First-principles data

YGa3N4 (Pmn21); DFT (r2SCAN); average volume per atom 12.7 Å³/atom
Fe3YSr2O8 (No. 123); r²SCAN+U; average volume per atom 12.5 Å³/atom; vs expt.: volume 12.52 Å³/atom (diffraction)
InGe (No. 216); DFT (r2SCAN); average volume per atom 29.1 Å³/atom
Al5BiP4 (R-3m), no spin; r²SCAN+rVV10; average volume per atom 22.9 Å³/atom
AlNi2BiO6 (No. 4); r²SCAN+U+rVV10; average volume per atom 11.0 Å³/atom
ordered Rb0.25K0.5Li0.25Ge0.75Si0.25 (No. 62); DFT (r2SCAN); average volume per atom 30.1 Å³/atom
Ti2SnO5 (Pnma); r²SCAN+rVV10; average volume per atom 11.6 Å³/atom
Ti2Hf2ScAuSrBa5O18 (No. 44); DFT (r2SCAN); average volume per atom 13.6 Å³/atom
CuK3Sb2 (No. 15); DFT (r2SCAN); average volume per atom 37.1 Å³/atom
Ca7La2TbYO9 (Cmmm); r²SCAN0; average volume per atom 15.9 Å³/atom
W3In2N6 (No. 193), treated as non-magnetic; DFT (r2SCAN); average volume per atom 11.4 Å³/atom
Bi4Ag2PdLa2 (No. 123); r²SCAN+rVV10; average volume per atom 27.3 Å³/atom
SnHfMn2O6 (No. 146); r²SCAN+U+rVV10; average volume per atom 12.1 Å³/atom
nickel monophosphide (No. 139), treated as non-magnetic; r²SCAN+rVV10; average volume per atom 15.1 Å³/atom; vs expt.: NiP (Pbca): volume 12.72 Å³/atom (diffraction)
zinc cyanamide (No. 36); r²SCAN+rVV10; average volume per atom 12.8 Å³/atom; vs expt.: ZnCN2 (I-42d): volume 13.16 Å³/atom (293 K, diffraction)
BeB10C4 (No. 5); DFT (r2SCAN); average volume per atom 7.0 Å³/atom
N3H12Cu4F11 (No. 5); r²SCAN+U; average volume per atom 9.4 Å³/atom
manganese monoxide (No. 205); r²SCAN+U; average volume per atom 12.0 Å³/atom; vs expt.: MnO (Fm-3m): volume 10.97 Å³/atom (diffraction)
In2GeS5 (Imm2); r²SCAN+rVV10; average volume per atom 22.5 Å³/atom
ZnHg2O3 (No. 7); r²SCAN+rVV10; average volume per atom 14.5 Å³/atom
CaSiAs2S6 (P1); DFT (r2SCAN); average volume per atom 25.8 Å³/atom
PtLa2O5 (No. 4); DFT (r2SCAN); average volume per atom 13.5 Å³/atom
BaSiBi2 (No. 4); DFT (r2SCAN); average volume per atom 34.4 Å³/atom
NiPd6Cu7 (R-3); DFT (r2SCAN); average volume per atom 13.0 Å³/atom